At the PET-OMAD-S+D3(BJ) (machine-learned potential) level, BiNS₂Cl₆ [Immm] (remark: without LO-TO splitting) shows a highest Γ-point phonon frequency of 1497 cm⁻¹.
At the rVV10 level, WVS₃Se [P3m1] (remark: without LO-TO splitting) shows a highest Γ-point phonon frequency of 399 cm⁻¹.
According to optB88-vdW, CdTeSe₂ [C2/m] (remark: without LO-TO splitting) has a highest Γ-point phonon frequency of 189 cm⁻¹.
According to PET-OMat-S (machine-learned potential), In₃Co₃Pt₂ [P6̄2m] (remark: without LO-TO splitting) has a highest Γ-point phonon frequency of 257 cm⁻¹.
At the MACE-MPA-0 (machine-learned potential) level, CsGeSbI₆ [P312] (remark: without LO-TO splitting) shows a highest Γ-point phonon frequency of 177 cm⁻¹.
According to rev-vdW-DF2, ZrSiC₂ [Pmm2] (remark: without LO-TO splitting) has a highest Γ-point phonon frequency of 1045 cm⁻¹.
At the hybrid DFT (HSE06) level, SnAg₂STe₂ [P3m1] (remark: without LO-TO splitting) shows a highest Γ-point phonon frequency of 211 cm⁻¹.
At the DFT (r2SCAN) level, Si₃As₄ [P4̄3m] (remark: without LO-TO splitting) shows a highest Γ-point phonon frequency of 432 cm⁻¹.
At the DFT (r2SCAN) level, PbCs₂F₆ [Fm3̄m] (remark: without LO-TO splitting) shows a highest Γ-point phonon frequency of 505 cm⁻¹.
According to PET-OMAD-S+D3(BJ) (machine-learned potential), Rb2CdSnTe4 [I-42m] (remark: without LO-TO splitting) has a highest Γ-point phonon frequency of 192 cm⁻¹.
According to DFT (r2SCAN), Ga₂Au₂Pt₃ [R3̄m] (remark: without LO-TO splitting) has a highest Γ-point phonon frequency of 215 cm⁻¹.
According to HSE06+D3, AsCl₃ [R3̄] (under 3 GPa) (remark: without LO-TO splitting) has a highest Γ-point phonon frequency of 407 cm⁻¹.
At the DFT (PBEsol) level, Al₄Ni₃Ru [P4/mmm] (remark: without LO-TO splitting) shows a highest Γ-point phonon frequency of 423 cm⁻¹.
At the PET-OMat-S (machine-learned potential) level, CaMgCo2Si2 [P-3m1] (remark: without LO-TO splitting) shows a highest Γ-point phonon frequency of 386 cm⁻¹.
According to PET-OMAD-S (machine-learned potential), ZnHg3STe3 [Pmm2] (remark: without LO-TO splitting) has a highest Γ-point phonon frequency of 240 cm⁻¹.
At the SevenNet-0 (machine-learned potential) level, Ag₂LiMg₃ [P4/mmm] (remark: without LO-TO splitting) shows a highest Γ-point phonon frequency of 285 cm⁻¹.
According to DFT (PBEsol), ScYSb [I4/mmm] (remark: without LO-TO splitting) has a highest Γ-point phonon frequency of 244 cm⁻¹.
According to SevenNet-l3i5 (machine-learned potential), ZrSiS₄ [I4₁/a] (remark: without LO-TO splitting) has a highest Γ-point phonon frequency of 476 cm⁻¹.
At the SevenNet-0 (machine-learned potential) level, FeNaRb₂H₆ [P3̄m1] (remark: without LO-TO splitting) shows a highest Γ-point phonon frequency of 1389 cm⁻¹.
At the optPBE-vdW level, Bi₃Al₂Ga [P3m1] (remark: without LO-TO splitting) shows a highest Γ-point phonon frequency of 282 cm⁻¹.
According to CHGNet 0.3.0 (machine-learned potential), PuCoC2 [Amm2] (+0.75% biaxial strain in the (001) plane) (remark: without LO-TO splitting) has a highest Γ-point phonon frequency of 1150 cm⁻¹.
According to PET-OMAD-S (machine-learned potential), InAgSiSe₄ [I4̄] (remark: without LO-TO splitting) has a highest Γ-point phonon frequency of 409 cm⁻¹.
According to PET-OMat-S (machine-learned potential), BiInNa₂Cl₆ [R3] (remark: without LO-TO splitting) has a highest Γ-point phonon frequency of 237 cm⁻¹.
At the PET-OMat-S (machine-learned potential) level, Cd2Hg3ZnS6 [P3m1] (remark: without LO-TO splitting) shows a highest Γ-point phonon frequency of 299 cm⁻¹.
According to SevenNet-0 (machine-learned potential), Al₂Ga₃N₂As₃ [Cm] (remark: without LO-TO splitting) has a highest Γ-point phonon frequency of 520 cm⁻¹.
According to DFT (PBEsol), BiAgCs₂Br₆ [Fm3̄m] (under 4.5 GPa) (remark: without LO-TO splitting) has a highest Γ-point phonon frequency of 218 cm⁻¹. When BiAgCs2Br6 (Fm-3m) at ambient pressure is measured, the highest zone-centre phonon is 177.3 cm⁻¹ (single crystal, multi-wavelength Raman spectroscopy).
At the PET-OMat-S (machine-learned potential) level, PtScNS [P4/mmm] (remark: without LO-TO splitting) shows a highest Γ-point phonon frequency of 348 cm⁻¹.
According to PET-MAD-S 1.6 (machine-learned potential), ZnHg₅S₄TeSe [Pm] (remark: without LO-TO splitting) has a highest Γ-point phonon frequency of 266 cm⁻¹.
At the PET-OMat-S (machine-learned potential) level, In2Al5P3Sb4 [R3m] (remark: without LO-TO splitting) shows a highest Γ-point phonon frequency of 416 cm⁻¹.
According to DFT-LDA, B1 YN ((110)-plane biaxial strain: -0.8%) (remark: without LO-TO splitting) has a highest Γ-point phonon frequency of 223 cm⁻¹.
At the DFT (PBEsol) level, Au2Pd3NiIn2 [Amm2] (remark: without LO-TO splitting) shows a highest Γ-point phonon frequency of 202 cm⁻¹.
At the PET-OMat-S (machine-learned potential) level, Ti2W7 [P-3m1] (remark: without LO-TO splitting) shows a highest Γ-point phonon frequency of 278 cm⁻¹.